DFT results

V4FeGe3 (space group I4/mcm), (100) surface, 9.4 Å film / r2SCAN meta-GGA (remark: doubtful) / density of states within about 0.2 eV of the Fermi energy: 0.692 states/eV per atom / spin polarization ratio near the Fermi energy: 9.92 % / largest local spin magnetic moment μ_spin: 2.749 Bohr magnetons
LiZr3 (space group I4/mmm), substitutional Hf impurity at the Li site, substitution level 1/8 / DFT (PBEsol) / energy of substitution: -0.6 eV
fischesserite (Ag3AuSe2) / DFT (PBEsol) / E_f: -0.1 eV/atom; vs experimental value: formation enthalpy = -77 kJ/mol (at 298 K, by galvanic cell measurements)
BaGa3Pt (space group I4mm), (100) surface, 8.9 Å slab / optB88-vdW (remark: doubtful) / density of states within about 0.2 eV of the Fermi energy: 0.520 states/eV per atom
Ag3Hf2Pd (space group P4mm), neutral Ag on the Hf site (next to 9 Ag and 1 Pd), 24-atom host supercell / DFT (PBEsol) / density of states within about 0.4 eV of the Fermi energy: 0.419 states/eV per atom
CoMoSi (space group F-43m), (110) surface, 5.8 Å slab / DFT-LDA / workfunction: 4.8 eV
Cu2GeMgS3Se (space group Cm) / optB88-vdW / calculated energy band gap: 0.8 eV
CdCsN3O6 (space group R3), neutral H interstitial, 33-atom host supercell / r2SCAN+D3(BJ) / total spin moment ms of the cell: 1 Bohr magnetons / largest local spin magnetic moment μ_spin: 0.372 Bohr magnetons
Ge4Ti6Zr (space group C2/m), substitutional Si impurity at the Ge site (10-fold site), substitution level 1/12 / DFT-LDA / density of states within about 0.4 eV of the Fermi energy: 0.982 states/eV per atom
Al3NiTi2 (space group P63/mmc), (10-10) surface, 13.2 Å slab / HSE12s / total magnetic moment per atom: 0.5 Bohr magnetons per atom
BiSeY (space group P4/nmm), (100) surface, 10.6 Å slab / rev-vdW-DF2 / workfunction: 4.8 eV
AlNbTaW5 (space group Pm) / r2SCAN meta-GGA / bulk elastic modulus: 254 GPa